Computed values

D022 titanium trialuminide in I4/mmm, W<sub>Ti</sub> center, 1 in every 9 substituted | PET-OMat-S (machine-learned potential) | substitution energy: 0.8 eV
gallium(I) tetrachloroaluminate (GaAlCl<sub>4</sub>) in P2<sub>1</sub>/c | B1WC | theoretical widest gap near the Fermi level: 5.285 eV | theoretical gap between filled and empty levels: 5.285 eV
La<sub>2</sub>NiPtO<sub>6</sub> in C2/m, Cu<sub>Ni</sub> center, 1 in every 4 substituted | PBEsol (remark: not the ground state) | net spin moment of the cell: 7 μB | largest spin moment on one atom: 1.451 μB
Pd<sub>25</sub>Ge<sub>9</sub> in P-3, Au<sub>Pd</sub> center (next to 3 Ge and 9 Pd), 1 in every 25 substituted | r²SCAN | substitution energy: 0.6 eV
Li<sub>2</sub>Nb<sub>2</sub>Se<sub>3</sub>S in P3m1 | PBEsol | lowest optical phonon at the zone centre (negative if imaginary): 49.24 cm⁻¹
Ta<sub>3</sub>W<sub>2</sub>N<sub>5</sub> in Amm2, neutral V<sub>W</sub> center (site 2 of 2), 50-atom host supercell | r2SCAN-L | density of states within about 0.4 eV of the Fermi level: 0.241 states/eV per atom
Mg<sub>2</sub>CuF<sub>8</sub> in C2/m | PBEsol | largest spin moment on one atom: 0.489 μB
4H-SnS2 in P63mc, Se substituting for Sn, 5.56% Se | r2SCAN+D3(BJ) | theoretical widest gap near the Fermi level: 1.562 eV | theoretical gap between filled and empty levels: 1.562 eV; vs measured: undoped SnS2 (4-layer polytype, P63mc): band gap = 2.22 eV (optical absorption)